Simulation summary

- alpha-PbO2-type SnO2 [Pbcn, No. 60], Cd_Sn, 1 in every 8 substituted: LDA total magnetic moment per cell 2 μ_B, largest atomic spin magnetic moment 0.227 μ_B
- (110)-oriented tetragonal VGeO4 surface [I41md, No. 109], slab thickness = 4.4 Å: HSE06 EA 4.85 eV
- tetragonal HfTi2Al2 [P4/mbm, No. 127]: r2SCAN V/N 17.6 Å³/atom
- monoclinic Hf2Ti2P5 [C2/m, No. 12]: rVV10 V/N 18.6 Å³/atom
- rhombohedral HgAlBSnO6 [R3, No. 146]: PBEsol B_0 75 GPa
- triclinic Pb3CdSn2Se6 [P1, No. 1], Vac_Se× (next to 2 Cd, 2 Pb and 2 Sn), 24-atom supercell, elemental reference states: r2SCAN E_form 2.21 eV
- (001)-oriented monoclinic ZrTiO4 surface [C2/m, No. 12], slab thickness = 21.7 Å: r2SCAN computed minimum vertical band gap 3.224 eV [measured: bulk ZrTiO4 (alloy, Pbcn): band gap = 3.65 eV (diffuse reflectance at room temperature)]
- (100)-oriented orthorhombic ScNiSi3 surface [Cmmm, No. 65], slab thickness = 3.8 Å: r2SCAN average nearest-neighbour interatomic distance 2.378 angstrom, z_max − z_min of the slab's atomic positions 2.505 angstrom, shortest nearest-neighbor distance 2.251 angstrom
- hexagonal Sc3Ti3FeBiSb [P-6, No. 174]: LDA net magnetic moment μ 0.00 Bohr magnetons per atom
- tetragonal La2Ag4InGa3 [P-4m2, No. 115], Sn_In, 1 in every 4 substituted: HSE06 (remark: doubtful: it includes the strain energy of another functional's geometry) energy of substitution -0.25 eV
- TiTaW2 [Imm2], (010) surface, 9.0 Å film: PET-OMat-S (machine-learned potential) E_surf 2.51 J m⁻²
- orthorhombic MnAl2 [Cmcm, No. 63], Zn_Al (next to 6 Al and 6 Mn), 1 in every 24 substituted: r2SCAN (remark: not the ground state) energy of substitution 0.38 eV
- (100)-oriented orthorhombic SrMgPd surface [Pnma, No. 62], slab thickness = 15.0 Å: PBEsol electron work function 3.67 eV
- orthorhombic Al4CO4 [Cmc21, No. 36]: WC computed width of the largest electronic gap close to E_F 3.892 eV, computed HOMO-LUMO gap 3.892 eV
- orthorhombic Zr2CoNiSb2 [Fdd2, No. 43], Fe_Co, 1 in every 4 substituted: HSE06 density of states within about 0.4 eV of the Fermi energy 0.315 states/eV per atom
- Ca2MnBr6, Se_Br (next to 2 Ca and 1 Mn) in a sheet, 1 in every 18 substituted: LDA IP 6.79 eV
- TiVMoPt [F-43m]: PET-MAD-S 1.6 (machine-learned potential) E_f -0.49 eV per atom
- orthorhombic Mg3BeC4N8 [I222, No. 23]: PET-OMat-S (machine-learned potential) E_f -0.61 eV per atom
- Hf4CN [I41md], (100) surface, 11.3 Å film: r2SCAN electron work function 3.55 eV
- Ga10Al6PSe13S2 [P3m1], far pair: rVV10 (remark: doubtful) total magnetic moment per cell 0.444 μ_B, largest atomic spin magnetic moment 0.075 μ_B
- monoclinic BaTiO3 [C2/m, No. 12], Vac_O× (site 3 of 3), supercell size: 30 atoms: r2SCAN total magnetic moment per cell 2 μ_B, largest atomic spin magnetic moment 0.398 μ_B
- Ni6CuAgAl4 [I4/mmm]: PBEsol E_f -0.42 eV per atom
- trigonal CdI2 [P-3m1, No. 164]: rVV10 E_f -0.92 eV per atom [measured: CdI2 (CdI2 type, P-3m1): formation enthalpy = -203 kJ/mol]
- (110)-oriented MnP-type IrSi surface, slab thickness = 9.8 Å: LDA density of states within about 0.2 eV of the Fermi energy 0.397 states/eV per atom
- hexagonal WMo2VTe8 [P-6m2, No. 187]: B1WC largest atomic spin magnetic moment 1.185 μ_B
- (11-20)-oriented trigonal BaIrGeO6 surface [P312, No. 149], slab thickness = 10.2 Å: LDA (remark: not the ground state; doubtful) electron work function 5.78 eV
- Hf6ZrTi2 [P6/mmm], (10-10) surface, 16.8 Å film: PBEsol density of states within about 0.2 eV of the Fermi energy 1.236 states/eV per atom
- monoclinic NiCu7 [P2/m, No. 10], Vac_Cu× (site 3 of 5), supercell size: 32 atoms: HSE03 density of states within about 0.4 eV of the Fermi energy 0.299 states/eV per atom
- (11-20)-oriented rhombohedral TaNbC2 surface [R3m, No. 160], slab thickness = 4.6 Å: r2SCAN+SOC (remark: doubtful: it includes the strain energy of another functional's geometry) E_surf 3.50 J m⁻²
- HfTi2Se [Cmcm], (010) surface, 14.6 Å film: HSE06 (remark: doubtful: it includes the strain energy of another functional's geometry) E_surf 2.21 J m⁻²
- (101)-oriented tetragonal Co5InAl4 surface [P4/mmm, No. 123], slab thickness = 5.6 Å: r2SCAN electron work function 4.07 eV
- tetragonal ScPd2Cu [I4/mmm, No. 139]: LDA (remark: doubtful: it includes the strain energy of another functional's geometry) E_f -0.69 eV per atom